Calculated properties

We ran PET-OMAD-S (machine-learned potential) on palladium indium arsenide (Pd₂InAs) (space group Pmn2₁) and found that its average volume per atom is 17.4 Å3/atom.
We ran PBE on ordered HgS₀.₅Se₀.₅ (space group P6₃mc) and found that its elastic stiffness coefficient c44 is 11.77 GPa, its Hill-averaged Poisson ratio is 0.361, its longitudinal sound speed in the polycrystalline material is 2.968 km s⁻¹, its polycrystalline shear wave velocity is 1.384 km s⁻¹ and its θ_D from the mean sound velocity is 150.9 K.
We ran PET-OMAD-S (machine-learned potential) on LiCa₂Mg intermetallic (space group Fm3̄m) (-1.5% biaxial strain in the (001) plane) and found that its average volume per atom is 30.0 Å3/atom.
When indium copper oxide (InCuO) (space group Cmme) is calculated with LDA (remark: doubtful), the electronic density of states near the Fermi level (within about 0.2 eV) is 0.075 states/eV per atom.
When Ge₂SiC (space group P6̄m2) (at 4 GPa) is calculated with GFN1-xTB (tight binding), the average volume per atom is 16.7 Å3/atom.
We ran r²SCAN on ordered WTaSe₁.₅Te₂.₅ (space group P3m1) (remark: doubtful) and found that its electronic density of states near the Fermi level (within about 0.4 eV) is 0.402 states/eV per atom.
When Ti₂CN (space group P3m1) (+2.4% uniaxial strain along [0001]) is calculated with PBE, the mean strain normal to the load axis is -0.493 %.
When 2H-LiNbS₂ is calculated with HSE06@PBE, the theoretical direct band gap is 2.033 eV.
When a freestanding sheet of ordered PbS₀.₅Se₀.₅ (+1% uniaxial strain in its plane, at right angles to a shortest lattice vector) is calculated with r²SCAN, the theoretical band gap E_g is 1.83 eV.
When RbCuVN2 (space group P-4m2) (on the lattice of KCuVN2) is calculated with PBEsol, the theoretical band gap E_g is 0.00 eV.
When unstrained NiF2 (P42/mnm) is measured, the volume is 11.11 Å³/atom (diffraction). We ran PET-OMat-S (machine-learned potential) on rutile-type nickelous fluoride (+1.2% biaxial strain in the (001) plane) and found that its average volume per atom is 11.7 Å3/atom.
When Ba₂H₃NO₆ (space group P6̄2m) (+1% uniaxial strain along [0001]) is calculated with r²SCAN, the hole effective mass m_h* harmonically averaged over directions is 1.422 m₀, the energy relative to the unstrained structure is 0.176 meV atom⁻¹ and the axial stress under uniaxial loading (tensile positive) is 0.766 GPa.